Calculated properties

vdW-DF-C09 run on hexagonal Rh6AgNi [P-6m2, No. 187] finished: calculated E_g = 0.00 eV
DFT (PBEsol) run on Mo3S4Te2, sheet, +1.6% uniaxial strain along a shortest lattice vector finished: calculated E_g = 1.37 eV
DFT-LDA run on cubic PbHfO3 [Pm-3m], at 3 GPa finished: calculated E_g = 2.36 eV [lab value: PbHfO3 (perovskite, Pbam) at ambient pressure: band gap = 3.4 eV (optical measurement)]
r2SCAN+D3(BJ) run on monoclinic ordered Al0.5In0.5N [Cm, No. 8], +1.5% biaxial (001) strain at constant perpendicular cell length finished: calculated E_g = 1.52 eV [lab value: Al0.5In0.5N (alloy, wurtzite, P63mc): optical gap = 2.56 eV (film, sputtered on sapphire, degenerate n-type 10^20-10^21 cm-3, Burstein-Moss shifted)]